Formula; Symmetry; Case; Method; Remark; Highest-frequency Γ mode without LO–TO splitting [cm-1]; measured
tetragonal Ta2Pd; P4/nmm, no. 129; +2.25% shear strain between [001] and [100]; PET-OMAD-S (machine-learned potential); without LO-TO splitting; 189; -
triclinic SeOF2; P1, no. 1; -; HSE06+D3(BJ); without LO-TO splitting; 1042; -
cubic SrPd4In; F-43m, no. 216; -; PET-OMat-S (machine-learned potential); without LO-TO splitting; 241; -
hexagonal Mg3Rh2PdIn3; P-62m, no. 189; -; HSE; without LO-TO splitting; 298; -
MgLa2VO6; R-3; -; r²SCAN; without LO-TO splitting; 728; -
FePt3B2; Fmm2; -; GGA-PBEsol; without LO-TO splitting; 402; -
rhombohedral NaRb2TlF6; R-3, no. 148; -; SevenNet-0 (machine-learned potential); without LO-TO splitting; 438; -
rhombohedral ordered Si0.25Ge0.75; R3m, no. 160; -; GGA-PBEsol; without LO-TO splitting; 396; -
Cu2Co2PtNi; P4/mmm; +1% biaxial strain in the (001) plane, other dimensions held; GGA-PBEsol; without LO-TO splitting; 269; -
V5Au; Cmmm; -; PET-MAD-S 1.6 (machine-learned potential); without LO-TO splitting; 289; -
tetragonal NbVMo2; P4/mmm, no. 123; -; MACE-MPA-0 (machine-learned potential); without LO-TO splitting; 265; -
tetragonal InP; I4/m, no. 87; -; GGA-PBEsol; without LO-TO splitting; 357; InP (zinc blende (B3), F-43m): highest zone-centre phonon 306.9 cm⁻¹ (confocal micro-Raman)